vdW-DF3-opt2 run on Cu₂CdSiSe₂Te₂ in Fmm2 finished: mean atomic volume = 25.3 Å3/atom
LDA run on rhombohedral BN, uniaxial strain ε = +1% along [112̄0] finished: mean atomic volume = 8.7 Å3/atom; vs measured: unstrained BN (F-43m): volume = 5.91 Å³/atom (diffraction)
MS-B86bl run on MgZr₂Rh in P4mm, uniaxial strain ε = +1% along [110] finished: mean atomic volume = 19.8 Å3/atom
PBEsol run on Al3P2As in I-4m2, +0.5% biaxial strain in the (110) plane finished: mean atomic volume = 21.4 Å3/atom
OFR2 run on NiCu₃Al₂ in P3̄m1 finished: mean atomic volume = 12.3 Å3/atom
LDA run on ScCdAg2 in P4mm finished: mean atomic volume = 18.1 Å3/atom
PET-OMAD-S+D3(BJ) (machine-learned potential) run on orthorhombic tridymite (SiO₂) in C222₁, uniaxial strain ε = +0.8% along [100] finished: mean atomic volume = 14.5 Å3/atom; vs measured: unstrained SiO2 (C2221): volume = 15.08 Å³/atom (diffraction)
HSE06 run on Ni₃Ge in P6₃/mmc finished: mean atomic volume = 11.0 Å3/atom
r²SCAN+D4 run on Cs₆OTeS in P3m1 finished: mean atomic volume = 39.5 Å3/atom
PBEsol run on MnTiF₆ in Fm3̄m, uniaxial strain ε = +2% along [111] finished: mean atomic volume = 15.5 Å3/atom
r²SCAN+rVV10 run on ZnZrO3 in R-3 finished: mean atomic volume = 11.6 Å3/atom
Tersoff (force field) run on 33R-SiC, (112̄0) plane strained biaxially by +0.5% finished: mean atomic volume = 9.9 Å3/atom; vs measured: unstrained SiC (P3m1): volume = 10.35 Å³/atom (diffraction)